| compound | space group | measured | functional | result |
|---|---|---|---|---|
| cubic LiMoO2 | Fd-3m | - | r2SCAN+U | calculated lowest direct bandgap 3.20 eV |
| trigonal LiTiSCl3 | P-31m | - | HSE06 hybrid DFT | calculated lowest direct bandgap 1.31 eV |
| RaSiF6 | F-43m | - | HSE06 hybrid DFT | calculated lowest direct bandgap 9.64 eV |
| hexagonal YZrO2N | P6_3cm | - | HSE06 hybrid DFT | calculated lowest direct bandgap 3.23 eV; calculated band gap with SOC 3.20 eV |
| tetragonal BaTiP2 | I-42d | - | r2SCAN meta-GGA | calculated lowest direct bandgap 1.29 eV |
| tetragonal Co3O2F4 | P4_2/mnm | - | HSE06 hybrid DFT | calculated lowest direct bandgap 2.24 eV |
| monoclinic Rb8Cu3Pd9S16 | Cm | - | r2SCAN+rVV10 | calculated lowest direct bandgap 0.60 eV |
| ScGa3O6 | Cm | - | r2SCAN meta-GGA | calculated lowest direct bandgap 3.47 eV |
| tetragonal K2SrTc2O5F2 | P4/nmm | - | HSE06 hybrid DFT | calculated lowest direct bandgap 2.36 eV |
| monoclinic BiSc3O6 | P2_1/c | - | r2SCAN+rVV10 | calculated lowest direct bandgap 3.81 eV |
| KLiS | P4/nmm | - | HSE06 hybrid DFT | calculated lowest direct bandgap 4.30 eV |
| orthorhombic Cu2ZrO3 | Pnna | - | r2SCAN meta-GGA | calculated lowest direct bandgap 1.48 eV |
| trigonal zinc aluminum selenide | P-3m1 | ZnAl2Se4 (I-4): band gap 3.52 eV (13 K, optical energy gap) | HSE06 hybrid DFT | calculated lowest direct bandgap 0.99 eV |
| monoclinic LiTi(HF2)F4 | C2/c | - | HSEsol | calculated lowest direct bandgap 6.89 eV; D_calc 2.10 g/cm³; E_compound − E_competing phases 5 meV per atom |
| orthorhombic barium cuprate | Cmcm | - | HSE06 hybrid DFT | calculated lowest direct bandgap 3.13 eV; D_calc 5.38 g/cm³; E_compound − E_competing phases 11 meV per atom |
| monoclinic GaAl3N4 | Pm | Al0.75Ga0.25N (alloy, wurtzite, P63mc): band gap 5.25 eV (film, 300 K, deep-UV photoluminescence) | HSE06 hybrid DFT | calculated lowest direct bandgap 4.95 eV; D_calc 4.04 g/cm³; E_compound − E_competing phases 4 meV per atom |
| monoclinic KAg3Te2 | C2/m | - | HSE06 hybrid DFT | calculated lowest direct bandgap 0.99 eV; calculated band gap with SOC 0.80 eV |
| BaLaCu2O4 | Cmmm | - | HSE06 hybrid DFT | calculated lowest direct bandgap 2.99 eV; D_calc 6.20 g/cm³; E_compound − E_competing phases 33 meV per atom |
| monoclinic Ca2Fe2TaN5 | C2 | - | HSE06 hybrid DFT | calculated lowest direct bandgap 2.44 eV; D_calc 6.23 g/cm³ |
| Na2Cd3Se2S4 | C2 | - | r2SCAN+rVV10 | calculated lowest direct bandgap 0.86 eV |
| Be4Ga2Ge3SiN10 | P21 | - | r2SCANh | calculated lowest direct bandgap 4.85 eV; D_calc 4.98 g/cm³; E_compound − E_competing phases 19 meV per atom |
| cadmium silicon phosphide chalcopyrite | - | smallest direct gap 2.75 eV (chalcopyrite, 300 K, electroreflectance), band gap 2.1 eV (single crystal) | HSE06 hybrid DFT | calculated lowest direct bandgap 2.01 eV; calculated band gap with SOC 2.00 eV |
| orthorhombic arsenic selenide | Pnma | As2Se3 (phase not stated): smallest direct gap 2.0 eV (single crystal, 300 K, optical absorption) | HSE06 hybrid DFT | calculated lowest direct bandgap 1.38 eV |
| triclinic KSiNH4F14 | P1 | - | HSE06 hybrid DFT | calculated lowest direct bandgap 6.90 eV |